DFT results

- Cs2ScAgCl6 (I4/mmm): r2SCAN theoretical band-gap energy 3.72 eV
- CsCl-type PdIn: SevenNet-0 (machine-learned potential) mean atomic volume 18.1 Å³/atom
- 3R-MoSSe (R3m), uniaxially strained by +2% along [112̄0]: HSE06@PBE theoretical band-gap energy 1.08 eV; vs experimental value: MoSSe (P3m1): optical gap = 1.68 eV (film, 1 layer, photoluminescence)
- Zn2SeTe (P-4m2): PET-OMat-S (machine-learned potential) bulk modulus B0 48 GPa